As measured, unstrained GaInO3 (β-Ga2O3 type, C2/m) has a band gap of 3.3 eV (approximate). At the optB88-vdW level, GaInO3 II (applied [0001]–[11-20] shear of +0.75%) shows a calculated direct band gap of 1.840 eV.
According to rev-vdW-DF2, Pb4SnS3Se2 (Imm2) (-1% biaxial strain in the (100) plane) (remark: doubtful: the gap is so narrow that the bands may be crossed or inverted) has a calculated direct band gap of 0.198 eV.
According to HISS, rhombohedral SnPb4S4Se (No. 166) (ε_biax = -2% in the (0001) plane) has a calculated direct band gap of 0.546 eV, an energy relative to the unstrained structure of 6.243 meV/atom and a mean biaxial stress (tension positive) of -1.935 GPa.
When unstrained ZrS3 (ZrSe3 type, P21/m) is measured, the smallest direct gap is 2.57 eV (single crystal, E perpendicular to b, optical absorption). At the HISS+SOC level, monoclinic ZrS3 (No. 11) (under uniaxial strain of -3% in the [010] direction) shows a calculated direct band gap of 2.185 eV.
According to RS-DDH, rhombohedral Cd3BeS2Se2 (No. 160) (ε_biax = +1% in the (10-10) plane) has a calculated direct band gap of 1.883 eV.
According to CAM-B3LYP, MgPb2S3 (P3m1) has a calculated direct band gap of 4.338 eV.
According to HSE, CsPSSe2 (Immm) has a calculated direct band gap of 2.413 eV.
According to r²SCAN, orthorhombic AlIn4Sb3As2 (No. 44) (fixed Ga4AlSb3As2 cell) has a calculated direct band gap of 1.097 eV.
According to HISS, cubic ZrCa6Se8 (No. 225) (ε_biax = +1.2% in the (111) plane) has a calculated direct band gap of 2.906 eV.
In experiments on Ga2MgSe4 (defect chalcopyrite-like, tetragonal, I-4), the band gap is 2.96 eV (powder, 300 K, UV-Vis-NIR diffuse reflectance). At the PBEsol+D3(BJ) level, tetragonal Ga2MgSe4 (No. 111) shows a calculated direct band gap of 1.253 eV.
At the HSE level, tetragonal Al2MgSe4 (No. 97) shows a calculated direct band gap of 1.555 eV.
At the HISS level, orthorhombic GaIn4PAs4 (No. 44) (under uniaxial strain of -1.6% in the [010] direction) shows a calculated direct band gap of 1.063 eV, an energy relative to the unstrained structure of 2.125 meV/atom and a uniaxial stress σ (positive in tension) of -1.643 GPa.
According to mTASK, trigonal BiInCl6 (No. 149) has a calculated direct band gap of 5.087 eV.
According to rMS-RPBEl, YSc2In2N5 (Cm) (+3% biaxial strain in the (001) plane) has a calculated direct band gap of 1.554 eV.
Experimentally, MgSe (zincblende, F-43m) has a band gap of 4.0 eV. At the DD-r2SCANH level, tetragonal MgSe (No. 136) shows a calculated direct band gap of 4.488 eV.
When RhNaO2 (R-3m) is measured, the band gap is 1.8 eV (298 K, UV-vis diffuse reflectance). According to HSE, cubic RhNaO2 (No. 227) has a calculated direct band gap of 3.345 eV.
At the GFN1-xTB (tight binding) level, monoclinic Cu2BeBrCl3 (No. 8) (under biaxial strain of -2.4% in the (010) plane, other dimensions fixed) shows a calculated direct band gap of 3.202 eV.
At the HISS level, Pb4MgS5 (R-3m) shows a calculated direct band gap of 1.246 eV.
At the HSE level, thortveitite-type Sc2Ge2O7 shows a calculated direct band gap of 6.383 eV.
At the HSE level, trigonal Ge2Si (No. 164) shows a calculated direct band gap of 1.214 eV.
At the HSE level, tetragonal Al2B3N5 (No. 119) (under an applied pressure of 8 GPa) shows a calculated direct band gap of 4.638 eV.
According to HSE, trigonal Al4In2P3As3 (No. 156) has a calculated direct band gap of 2.283 eV.
According to HSEsol, orthorhombic AlB2N3 (No. 44) has a calculated direct band gap of 4.642 eV.
According to HSE, Ba3HfSnPbO9 (P3m1) (on the lattice of Ba3HfTiSnO9) has a calculated direct band gap of 3.852 eV.